First-principles data

ScPb2BiO6 [Fm-3m] was studied in r²SCAN, where its theoretical smallest valence-to-conduction band gap at the same k-point equals 2.551 eV. Within PBE, TaO2H [P4/mmm] (on the lattice of TaO2F) is found to have a theoretical smallest valence-to-conduction band gap at the same k-point of 1.651 eV. cubic strontium titanium oxide [Pm-3m, no. 221] (+0.5% uniaxial strain along [001]) was studied in r²SCAN0, where its theoretical smallest valence-to-conduction band gap at the same k-point equals 4.633 eV. In experiments on unstrained SrTiO3 (cubic perovskite, Pm-3m), the smallest direct gap is 3.75 eV (Γ-Γ). Within PBE0, Ge3 Si11 [R3m, no. 160] (+1% uniaxial strain along [0001]) is found to have a theoretical smallest valence-to-conduction band gap at the same k-point of 2.489 eV. α-Si3N4 [P31c] (+2.4% biaxial strain in the (0001) plane) was studied in PBE0@PBE, where its theoretical smallest valence-to-conduction band gap at the same k-point equals 6.370 eV. Experimentally, unstrained Si3N4 (P31c) has an optical gap of 5.6 eV (powder, diffuse reflectance edge). Within GW (G0W0@PBEsol), Hf2 S7 Se1 Sn2 [P1, no. 1] (+1.5% biaxial strain in the (001) plane) (remark: doubtful: the step to a band edge, which was taken from another method's bands, may not hold here) is found to have a theoretical smallest valence-to-conduction band gap at the same k-point of 0.507 eV. Ge1 N4 Si2 [Pm, no. 6] (-1% biaxial strain in the (100) plane) was studied in PBE+D3, where its theoretical smallest valence-to-conduction band gap at the same k-point equals 4.168 eV. Cs2CdPbBr6 [Fm-3m] (-2% biaxial strain in the (001) plane) was studied in PBE, where its theoretical smallest valence-to-conduction band gap at the same k-point equals 2.610 eV. Within HSE06@PBE, Ga3Al2As2Sb3 [Imm2] (+1.8% shear strain between [001] and [010]) is found to have a theoretical smallest valence-to-conduction band gap at the same k-point of 0.988 eV. Within BLYP, α-quartz silicon dioxide is found to have a theoretical smallest valence-to-conduction band gap at the same k-point of 5.889 eV. As measured, SiO2 (P42/mnm) has an optical gap of 8.75 eV (single crystal, 290 K, optical absorption threshold). Within HSE06@PBE, Tl2Y2S3O [Pm] is found to have a theoretical smallest valence-to-conduction band gap at the same k-point of 2.520 eV. Within GW (G0W0@PBE), CuBiSCl2 [Cmcm] is found to have a theoretical smallest valence-to-conduction band gap at the same k-point of 1.208 eV. In the lab, CuBiSCl2 (Cmcm) shows a band gap of 1.44 eV (polycrystal, optical transmission). Within HSE06, aluminum nitride [P6_3/mmc, no. 194] (at 2 GPa) is found to have a theoretical smallest valence-to-conduction band gap at the same k-point of 3.819 eV. When AlN (F-43m) is measured, the smallest direct gap is 5.93 eV (film, spectroscopic ellipsometry). K4NaCl5 [R-3m] (+2.4% biaxial strain in the (0001) plane) was studied in PBE, where its theoretical smallest valence-to-conduction band gap at the same k-point equals 4.806 eV. Bi1 Br2 F2 Na1 [P4mm, no. 99] was studied in PBE, where its theoretical smallest valence-to-conduction band gap at the same k-point equals 1.537 eV. Within PBE+D3(BJ), SnSeS [P1] (+1% biaxial strain in the (001) plane, other dimensions held) is found to have a theoretical smallest valence-to-conduction band gap at the same k-point of 0.963 eV. anatase hafnium dioxide [I4_1/amd, no. 141] was studied in WC, where its theoretical smallest valence-to-conduction band gap at the same k-point equals 4.582 eV. Experimentally, HfO2 (phase not stated) has a smallest direct gap of 5.9 eV. 2H-silver gallium oxide was studied in GW (G0W0@PBE), where its theoretical smallest valence-to-conduction band gap at the same k-point equals 3.432 eV. Experiment gives AgGaO2 (β, cristobalite structure, Pna21) a band gap of 2.18 eV. Within HSEsol, I1 Li1 Ni1 O6 [P312, no. 149] is found to have a theoretical smallest valence-to-conduction band gap at the same k-point of 2.915 eV. InNbO2S2 [P21] was studied in HSE06@PBE, where its theoretical smallest valence-to-conduction band gap at the same k-point equals 2.994 eV. Within vdW-DF2, SrAl2HfO6 [Imm2] (+3% biaxial strain in the (100) plane) is found to have a theoretical smallest valence-to-conduction band gap at the same k-point of 4.099 eV. Within PBE, silver antimony sulfide [R-3, no. 148] is found to have a theoretical smallest valence-to-conduction band gap at the same k-point of 0.767 eV. Measurements on AgSbS2 (miargyrite, monoclinic, Cc) find a band gap of 1.72 eV (powder, diffuse reflectance spectroscopy). Within PBEsol, Li1 O1 Sb1 Se1 [R3m, no. 160] is found to have a theoretical smallest valence-to-conduction band gap at the same k-point of 1.888 eV. Within GW (G0W0@PBE), Hf1 S4 Zr1 [P2/m, no. 10] (+2.25% shear strain between [010] and [100]) is found to have a theoretical smallest valence-to-conduction band gap at the same k-point of 1.723 eV.